DFT results

According to DFT-PBEsol, TaVO4 (Pmc21) has an electronic density of states near the Fermi level (within about 0.4 eV) of 0.475 states/eV per atom, a spin polarization near E_F of 94.75 %, a modulus of rigidity (Hill average) of 40.80 GPa, a VRH-averaged elastic modulus E of 106.1 GPa, a largest single-site spin moment (m_max) of 1.506 μB and a ν_VRH of 0.300.
At the DFT (r2SCAN) level, SrHOCl (P63mc) (remark: doubtful) shows a hole eff. mass (directional harmonic avg.) of 4.574 m_0.
At the rev-vdW-DF2 level, Re2SSeTe2 (P3m1) shows an electronic density of states near the Fermi level (within about 0.2 eV) of 0.917 states/eV per atom.
At the MACE-MPA-0 (machine-learned potential) level, TiZr3O (Pm-3m) shows a bulk modulus of 124 GPa.
At the hybrid DFT (HSE06) level, Zn4Ag4ScYSr2 (C2/m) (strained +3.38% in shear between [001] and [010]) shows an electronic density of states near the Fermi level (within about 0.4 eV) of 0.632 states/eV per atom, an elastic strain energy of 0.724 meV/atom and a shearing stress of 0.278 GPa.
According to TPSS, Al3Ga2Sc3P8 (Cmm2) ((001) biaxial strain, ε_∥ = +1.6%, ε_⊥ = 0) has a hole eff. mass (directional harmonic avg.) of 1.495 m_0.
At the DFT-PBEsol level, CuMn2IO6 (R3) shows a theoretical E_gap of 0.00 eV.
At the GW (G₀W₀@PBEsol) level, PtSnS4 (P3m1) ((0001) biaxial strain, ε_∥ = -3%, ε_⊥ = 0) shows a theoretical E_gap of 1.25 eV.
At the GW (G₀W₀@r2SCAN) level, Cd4GeSiO8 (P2/m) (using the Cd4SnSiO8 cell parameters) shows a theoretical E_gap of 1.69 eV.
At the PET-OMat-S (machine-learned potential) level, CuMn2Hf (P4/mmm) shows a modulus of rigidity (Hill average) of 42.11 GPa, a VRH-averaged elastic modulus E of 111.2 GPa, an elastic tensor component C11 of 141.5 GPa, an elastic tensor component C12 of 119.2 GPa, an elastic tensor component C13 of 70.26 GPa and an elastic tensor component C33 of 139.3 GPa.
According to MACE-MPA-0 (machine-learned potential), InSc3YN5 (Imm2) has a volume of 12.5 Å³/atom.
According to DFT (r2SCAN), zinc selenide (P63/mmc) has an electronic density of states near the Fermi level (within about 0.2 eV) of 0.076 states/eV per atom, an elastic tensor component C11 of 112.5 GPa, an elastic tensor component C12 of 76.52 GPa, an elastic tensor component C13 of 51.58 GPa, an elastic tensor component C33 of 148.4 GPa and an elastic tensor component C44 of -3.03 GPa.
At the DFT-PBEsol level, 4H-silver (P63/mmc) shows a theoretical E_gap of 0.00 eV. When Ag (Fm-3m) is measured, the band gap is 0 eV (a metal, no gap).
According to HSE12s, IrCr3N (Pm-3m) (remark: doubtful: the run may have ended in a false, metastable or unconverged electronic or spin state) has a magnetic moment per atom of 0.17 μB per atom.
At the MACE-MPA-0 (machine-learned potential) level, Zn4ZrHf (Immm) shows a bulk modulus of 90 GPa.
At the DFT (LDA) level, D022 Pt3V (I4/mmm) (moments aligned ferromagnetically) shows a theoretical E_gap of 0.00 eV.
At the hybrid DFT (HSE06) level, Ca3Ga (P4/mmm) shows an electronic density of states near the Fermi level (within about 0.2 eV) of 0.528 states/eV per atom and a ⟨v_F⟩ of 4.296 10⁵ m/s.
At the DFT (LDA) level, Os2PuGe2 (I4/mmm) shows an enthalpy of formation of -0.23 eV/atom.
According to PET-OMat-S (machine-learned potential), Cd2Ni2NbTi (P-3m1) has a volume of 15.7 Å³/atom.
At the TASK level, InAu2O4 (I41/a) shows a theoretical E_gap of 0.00 eV.
At the hybrid DFT (HSE06) level, LiCa2RuO6 (I4/m) (+1.6% uniaxial strain along [110], other dimensions held) shows a magnetic moment per atom of 0.10 μB per atom.
According to hybrid DFT (HSE06), Hf2ScLiO6 (R3) (using the LiScPb2O6 cell parameters) has a theoretical minimum direct band gap of 6.400 eV.
According to DFT (r2SCAN), CdCa3 (Cmcm) has an enthalpy of formation of -0.20 eV/atom.
At the WC level, Pb2CSn (Ama2) ((001) biaxial strain, ε_∥ = +1.5%, ε_⊥ = 0) shows an electronic density of states near the Fermi level (within about 0.2 eV) of 0.333 states/eV per atom.
At the MACE-MPA-0 (machine-learned potential) level, WTiN2 (P3m1) (uniaxial strain ε = +1.6% along [1-100]) (remark: doubtful: it relaxed to a cell whose proportions differ from the given one's by over 8%) shows a volume of 11.7 Å³/atom.
At the DFT-PBEsol level, Ni2VSi3 (Ibam) shows an electronic density of states near the Fermi level (within about 0.4 eV) of 0.562 states/eV per atom and a relative energy vs. P-4m2 ordering of 80.53 meV/atom.
At the HSE06@PBE level, Ga4CO4 (Cmc21) (using the Al4CO4 cell parameters) shows a theoretical E_gap of 4.61 eV.
At the DFT (r2SCAN) level, CoZr2Ge (P21/m) ((010) in-plane biaxial strain of +1%) shows a longest Zr–neighbour distance in the first coordination sphere of 3.076 Å and a lattice strain perpendicular to the (010) planes of -1.110 %.
According to rev-vdW-DF2, Sn2HfSe6 (R-3) ((0001) in-plane biaxial strain of +2%) has a theoretical E_gap of 0.00 eV.
According to PET-OMat-S (machine-learned potential), Co2Sn3Pb (Fmm2) has an enthalpy of formation of 0.05 eV/atom.
According to SevenNet-l3i5+D3(BJ) (machine-learned potential), cesium hexafluoroaluminate (I4/mmm) has a volume of 20.8 Å³/atom. In experiments on Cs3AlF6 (Fm-3m), the volume is 20.26 Å³/atom (diffraction).
At the PET-OMat-S (machine-learned potential) level, PtPd2CoGe8 (C2) (remark: without LO-TO splitting) shows a highest phonon wavenumber at q = 0 (without LO–TO splitting) of 233 cm⁻¹.